First-principles data

Q: What does r2SCAN+rVV10 give for portlandite Ca(OH)2 (orbitals: Ca H O)?
A: The proportion of calcium s states at the bottom of the conduction band of a free-standing single layer is 28 %, the Ca-d weight at the CBM (freestanding layer) is 5 %, the proportion of hydrogen s states at the bottom of the conduction band of a free-standing single layer is 19 %, the proportion of oxygen s states at the bottom of the conduction band of a free-standing single layer is 11 % and the monolayer CBM O(p) fraction is 3 %.

Task: estimate the r2SCAN+rVV10 result for alpha-NaAlO2.
Answer: B_0 153 GPa

Q: What does r2SCAN+rVV10 give for SnBrCl (R-3)?
A: The magnetic moment is 0.0 μ_B/atom.

Task: estimate the r2SCAN meta-GGA result for RuPO4 (Cmcm).
Answer: magnetic moment 0.0 μ_B/atom

Q: What does r2SCAN meta-GGA give for CdPdCl6 (R3) (species: Cl2)?
A: The reaction energy for Cl2 evolution is 0.79 eV per molecule and the first-step weight loss due to Cl2 release is 8.2 %.

Q: What does r2SCAN meta-GGA give for Li2BeC (P63/mmc)?
A: The theoretical density is 1.74 g/cm^3, the ΔE vs. competing phases is 112 meV/atom, the energy of cohesion is 3.67 eV atom⁻¹ and the D(E_F) is 0.06 per eV per atom.

Q: What does r2SCAN linear response, Monte Carlo give for NaV2HSe2 (C2/m) (transition: Néel)?
A: The antiferromagnetic ordering temperature T_N from linear-response exchange parameters is 788 K.

Task: estimate the GGA-PBE result for SrZrO3 (Pnma).
Answer: enthalpy of formation -3.3 eV atom⁻¹
Experiment gives it a formation enthalpy of -1767.3 kJ/mol (298 K).

Task: estimate the r2SCAN+rVV10 result for Cs2YbZnF6 (Fm-3m).
Answer: theoretical density 6.16 g/cm^3, ΔE vs. competing phases 50 meV/atom and energy of cohesion 4.31 eV atom⁻¹

Task: estimate the r2SCAN meta-GGA result for NaBH4 (F-43m).
Answer: shear modulus 8 GPa and elastic modulus 21 GPa

Q: What does r2SCAN meta-GGA give for Cr2S3 (Pbcn)?
A: The computed min. direct gap is 0.89 eV.
When Cr2S3 (R-3) is measured, the band gap is 0.98 eV (powder, UV-Vis absorption).

Q: What does r2SCAN meta-GGA give for U2BN2 (I4/mmm)?
A: The theoretical density is 13.64 g/cm^3, the energy of cohesion is 6.34 eV atom⁻¹ and the D(E_F) is 0.938 per eV per atom.

Q: What does r2SCAN meta-GGA give for LaNi4Sn2 (I4/mcm)?
A: The computed E_g is 0.0 eV.

Q: What does the Bethe-Salpeter equation (on r2SCAN's bands) give for BeO (Cmc21)?
A: The Bethe-Salpeter binding energy E_b of the first singlet exciton is 0.764 eV, the energy separation from S_1 to the first bright excitonic state is 0.000 meV, the total oscillator strength of the first bright excitonic transition is 3.35 per nm³ and the polarization-maximized oscillator strength of the lowest bright excitonic transition is 10.1 per nm³.
Measurements on BeO (wurtzite, P63mc) find an exciton binding energy of 175 meV.

Q: What does r2SCAN+rVV10 give for SrCaCr2O4 (P4/mmm)?
A: The B_0 is 131 GPa.

Q: What does r2SCAN+U give for FeCrO3 (R-3)?
A: The volume is 10 Å³ per atom.